DFT results

scandium monotelluride (P6<sub>3</sub>/mmc) / DFT-PBE / formation energy from the elements -1.2 eV atom⁻¹
NaGe2N3 (Cmc21) / DD-r²SCANH with spin-orbit coupling / theoretical bandgap energy 4.2 eV
CsAgSiAs<sub>2</sub> (Cccm) / DFT-r2SCAN / theoretical direct gap E<sub>g</sub>^dir 0.85 eV
RbCoO2 (Cmcm) / r²SCAN+rVV10 / FM stabilisation energy against the most favourable competing order -115 meV per magnetic atom
CuScS<sub>2</sub> (Pnma) / DD-r²SCANH with spin-orbit coupling / theoretical bandgap energy 2.1 eV [expt.: CuScS2 (P3m1): band gap = 2.05 eV (powder, diffuse reflection spectroscopy)]
Ca<sub>2</sub>Ni (P-3m1) / DFT-r2SCAN / formation energy from the elements -0.1 eV atom⁻¹
PdIn2I8 (C2/m) / optB86b-vdW / crystal density 4.96 g/cc / signed distance to the hull of all other phases (positive above) 44 meV atom⁻¹
RbTl<sub>2</sub>WO<sub>3</sub>F<sub>3</sub> (R3) / r²SCAN+rVV10 / bulk modulus K 41 GPa
ZrCoNiGa (F-43m) / DFT-r2SCAN / formation energy from the elements -0.5 eV atom⁻¹
Mn<sub>2</sub>SnSe<sub>4</sub> (C2/m) / DFT-r2SCAN / theoretical bandgap energy 0.3 eV
TiTaTe4 (P2/m) / r²SCAN+rVV10 / formation energy from the elements -0.6 eV atom⁻¹
lithium zinc arsenide (P6<sub>3</sub>mc) / DFT-r2SCAN / crystal density 4.79 g/cc / signed distance to the hull of all other phases (positive above) 14 meV atom⁻¹ / atomisation energy per atom 2.59 eV atom⁻¹ [expt.: LiZnAs (zincblende, F-43m): density = 4.58 g/cm³]
KTl<sub>2</sub>AlF<sub>6</sub> (Fm-3m) / DFT-HSE06 / formation energy from the elements -2.8 eV atom⁻¹
soda niter (sodium nitrate) / r²SCAN+rVV10 / crystal density 2.38 g/cc / signed distance to the hull of all other phases (positive above) -254 meV atom⁻¹ / atomisation energy per atom 3.94 eV atom⁻¹ [expt.: density = 2.257 g/cm³ (trigonal), cohesive energy = 1795.4 kJ/mol (enthalpy of atomisation at 298.15 K)]
LiSbBr<sub>6</sub> (R-3) / r²SCAN+rVV10 / cell volume per atom 28 Å³ per atom
V2MoO8 (Cmm2) / r²SCAN+rVV10 / crystal density 3.82 g/cc / signed distance to the hull of all other phases (positive above) 39 meV atom⁻¹ / atomisation energy per atom 5.82 eV atom⁻¹
α-bismuth monoiodide (C2/m), gap: HSE06, wavelength: 589, thickness: 500 / r²SCAN+D4 / theoretical Kane energy E<sub>P</sub> of the lowest direct interband transition 0.00 eV
TiSnS<sub>3</sub> (C2/m) / r²SCAN+rVV10 / net spin moment 0.0 μB per atom
BeCl2 (Fdd2), no spin / DFT-PBE / formation energy from the elements -1.5 eV atom⁻¹ [expt.: BeCl2 (phase not stated): formation enthalpy = -112.6 kcal/mol, or -1.628 eV/atom (298 K)]
r-boron monosulfide / DFT-r2SCAN / cell volume per atom 14 Å³ per atom
NaCrTi3O8 (Cm) / r²SCAN+U / crystal density 3.99 g/cc / signed distance to the hull of all other phases (positive above) 3 meV atom⁻¹
CaAu<sub>2</sub>(CN)<sub>4</sub> (C2/m) / DFT-r2SCAN / cell volume per atom 19 Å³ per atom
La<sub>2</sub>NiFeO<sub>6</sub> (P2<sub>1</sub>/c) / DFT-r2SCAN / net spin moment 0.0 μB per atom
LiRu2ZnP2 (P4mm) / a learned potential, which relaxed it where DFT didn't / volume from machine-learning force field relaxation without DFT refinement 14.59 Å³ per atom / MLFF formation energy at the MLFF-optimized geometry -0.544 eV atom⁻¹ / energy above the convex hull after relaxation with a machine-learned potential alone 28 meV atom⁻¹